crystal	symmetry	theory	bulk elastic modulus [GPa]	experiment
face-centered cubic Co	-	GGA-PBEsol	242	bulk modulus = 187 GPa (fcc)
wurtzite GaAs	P6₃mc, hexagonal	GFN1-xTB (tight binding)	56	GaAs (zincblende, F-43m): bulk modulus = 75.3 GPa
orthorhombic CoPt₂Ni	Pmm2, orthorhombic	MACE-MPA-0 (machine-learned potential)	231	-
C40 TaSi2	P6422	PET-OMAD-S (machine-learned potential)	179	bulk modulus = 192.5 GPa (295 K, resonant ultrasound spectroscopy)